Calculated properties

BaSbO3 (C2/m, No. 12) | DFT-HSE06 | calculated band gap Eg 1.55 eV [experimental value: BaSbO3 (breathing-distorted cubic perovskite, Fm-3m): smallest direct gap = 2.54 eV (powder, 300 K, diffuse reflectance spectroscopy)]
Pb5SnSe6 (P4/mmm, No. 123) | DFT-PBEsol | cell volume per atom 28.0 Å3/atom
MgHf2 (R-3m, No. 166) | DFT-HSE06 | calculated band gap Eg 0.00 eV
SrCaIr2O6 (C2/m, No. 12), superlattice with 2/2 periodicity | DFT-HSE06 | formation energy per atom -1.69 eV/atom
AgGa3AsPSe2 (Pmm2, No. 25), superlattice with 1/1 periodicity | DFT-PBEsol | calculated band gap Eg 0.18 eV
IrSnSe (P21/c, No. 14) | DFT-PBEsol | cell volume per atom 20.0 Å3/atom
ordered Mg0.5Cd0.5Te (P-6m2, No. 187), superlattice with 4/4 periodicity | DFT-PBEsol | cell volume per atom 26.6 Å3/atom
1T-lithium titanium disulfide (P-3m1, No. 164) | SevenNet-l3i5 (machine-learned potential) | formation energy per atom -1.45 eV/atom